We ran EAM (force field) on Pt10PdAu in No. 12 and found that its cell volume per atom is 15.2 Å^3/atom.

In the lab, unstrained TaNO (C2/m) shows a smallest direct gap of 2.59 eV (powder, optical). We ran HSE06 hybrid DFT on anatase-type TaNO (-4.5% biaxial strain parallel to (001), zero out-of-plane strain) and found that its calculated lowest direct bandgap is 3.321 eV.

When In2AlP2As in No. 156 is calculated with GFN1-xTB (tight binding), the cell volume per atom is 24.5 Å^3/atom.

We ran RPA@r2SCAN on Li6PO5Br in No. 216 and found that its formation energy is -2.37 eV atom⁻¹.